Simulation summary

SevenNet-0 (machine-learned potential) run on rhombohedral indium scandium nitride InSc4N5 (R3m, rhombohedral) finished: formation enthalpy = -1.3 eV per atom
PBEsol run on rhombohedral Ga2CS (R-3m, rhombohedral) finished: total DOS at the Fermi energy = 0.316 states/eV per atom, mean carrier speed at the Fermi energy = 6.496 10⁵ m/s
rigid-ion Morse (force field) run on MgZn4O5 (C2/m) finished: atomic volume = 9 A^3/atom
MACE-MPA-0 (machine-learned potential) run on orthorhombic hafnium titanium silicide HfTiSi2 (Cmmm, orthorhombic) finished: formation enthalpy = -0.5 eV per atom
PBE run on AgNO3 (R3c) finished: formation enthalpy = -0.3 eV per atom; vs expt.: AgNO3 (Pbca): formation enthalpy = -124.4 kJ/mol (298 K)
PBEsol run on chalcopyrite AgGaSe2, biaxially strained by +4.5% in the (001) plane, cell otherwise fixed (remark: doubtful) finished: energy relative to the unstrained structure = 35.97 meV/atom
PBE+D3(BJ) run on romarchite (SnO), [001] axis strained uniaxially by +2.4% finished: atomic volume = 18 A^3/atom; vs expt.: unstrained SnO (P4/nmm): volume = 18.13 Å³/atom (296 K, diffraction)
r²SCAN run on delafossite CuTaN2 (R-3m, rhombohedral), biaxially strained by -2.4% in the (0001) plane finished: strain along the (0001) plane normal = 1.210 %
HSE06 run on bismuth selenide Bi2Se3, 2D sheet finished: E_vac − E_CBM = 5.0 eV
PBE run on orthorhombic V-Ni-Cu compound VNiCu (Imm2, orthorhombic) finished: total DOS at the Fermi energy = 0.711 states/eV per atom, mean carrier speed at the Fermi energy = 3.429 10⁵ m/s
TPSS run on zinc-blende SnGe (remark: doubtful) finished: DOS within ~0.2 eV of EF = 0.045 states/eV per atom
PET-OMAD-S (machine-learned potential) run on orthorhombic Al4PAs2Sb (Pmm2, orthorhombic) finished: lowest zone-center optical phonon frequency (negative if imaginary) = 65.38 cm⁻¹
PBE run on rhombohedral Al4As3Sb (R3m, rhombohedral), biaxially strained by +3.6% in the (10-10) plane finished: directionally averaged hole effective mass (harmonic mean) = 0.220 m0
PBE run on orthorhombic Nd-La-Co compound NdLaCo10 (Pmmm, orthorhombic), biaxially strained by -0.5% in the (100) plane finished: maximum first-shell La–neighbour separation r_max = 3.205 angstrom, strain along the (100) plane normal = 0.708 %
MACE-MPA-0 (machine-learned potential) run on Hf2SSe2Te, 2D sheet, isotropic in-plane strain of +1.6% finished: energy relative to the unstrained structure = 4.454 meV/atom, mean in-plane 2D stress (positive = tensile) = 1.034 N/m
PET-OMat-S+D3(BJ) (machine-learned potential) run on Hf3Si3P8 (C2) finished: formation enthalpy = -0.4 eV per atom
PW91 run on orthorhombic AgSbS2 (Pmmm, orthorhombic) finished: computed Eg = 0.0 eV; vs expt.: AgSbS2 (phase not stated): band gap = 1.72 eV
r2SCAN+D3(BJ) run on trigonal indium gallium selenide InGaSe2 (P3m1, trigonal) finished: lattice parameter a = 3.880 angstrom, c-axis lattice parameter = 33.12 angstrom, mass per unit volume = 5.268 g cm⁻³, mean nearest-neighbor separation = 2.547 angstrom, d_min(Se–first shell) = 2.494 angstrom, maximum first-shell Se–neighbour separation r_max = 2.613 angstrom
LDA+U run on tetragonal cadmium magnesium tungsten oxide Cd2MgWO6 (I4/m, tetragonal) finished: atomic volume = 11 A^3/atom
LDA run on Pb2TiVS6 (Pmm2) finished: atomic volume = 21 A^3/atom
r²SCAN run on cubic Te (Pm-3m, cubic), [110] axis strained uniaxially by -1% finished: atomic volume = 32 A^3/atom; vs expt.: unstrained Te (P3221): volume = 33.77 Å³/atom (diffraction)
PBE+D3(BJ) run on tetragonal GdOBr (P4/nmm, tetragonal) finished: lattice parameter a = 3.892 angstrom, c-axis lattice parameter = 7.932 angstrom, mass per unit volume = 6.997 g cm⁻³, mean nearest-neighbor separation = 2.571 angstrom, d_min(Br–first shell) = 3.174 angstrom, maximum first-shell Br–neighbour separation r_max = 4.013 angstrom; vs expt.: a = 3.895, c = 8.116 Å
PBEsol run on hexagonal perovskite RbNiCl3, [0001] axis strained uniaxially by +1% finished: total magnetic moment per atom = 0.4 μ_B/atom
r²SCAN run on orthorhombic chromium aluminum boride Cr3AlB4 (Pmmm, orthorhombic) finished: formation enthalpy = -0.4 eV per atom
PBE run on rhombohedral gallium aluminum oxide GaAlO3 (R3m, rhombohedral) finished: computed minimum direct energy gap = 2.703 eV; vs expt.: GaAlO3 (alloy, R-3c): band gap = 6.45 eV (film, XPS energy-loss onset)
PBE run on Ta2Ni3Si Laves phase finished: largest on-site spin moment = 0.000 Bohr magnetons
PBEsol run on hexagonal niobium tungsten molybdenum carbide NbWMoC3 (P-6m2, hexagonal), P-6m2 site ordering, fraction of unlike pairs = 14% finished: formation enthalpy = -0.2 eV per atom
PBE run on GdFeO3-type LaVO3, without spin polarization finished: lattice parameter a = 5.529 angstrom, unit cell dimension b = 7.790 angstrom, c-axis lattice parameter = 5.515 angstrom, mass per unit volume = 6.650 g cm⁻³, mean nearest-neighbor separation = 2.077 angstrom; vs expt.: LaVO3 (GdFeO3-type orthorhombic perovskite, Pnma): a = 5.555, b = 7.849, c = 5.553 Å (300 K, on the paper's own axes)
SCAN run on TiGe (Fm-3m) finished: formation enthalpy = -0.6 eV per atom
HSE06@PBE run on tetragonal CdTeMoO6 (P-42_1m, tetragonal), biaxially strained by +1.2% in the (001) plane (remark: doubtful: the k-points may have missed a band edge, or a crossing of bands) finished: computed Eg = 4.7 eV; vs expt.: unstrained CdTeMoO6 (tetragonal, P-421m): band gap = 3.59 eV
optB86b-vdW run on WMoS2Se2, 2D sheet finished: IP = 5.6 eV
rev-vdW-DF2 run on NbWSe2Te2 (P-6m2), -0.5% uniaxial strain along [11-20] finished: DOS within ~0.2 eV of EF = 0.593 states/eV per atom, energy relative to the unstrained structure = 0.284 meV/atom, σ (uniaxial, tension positive) = -0.650 GPa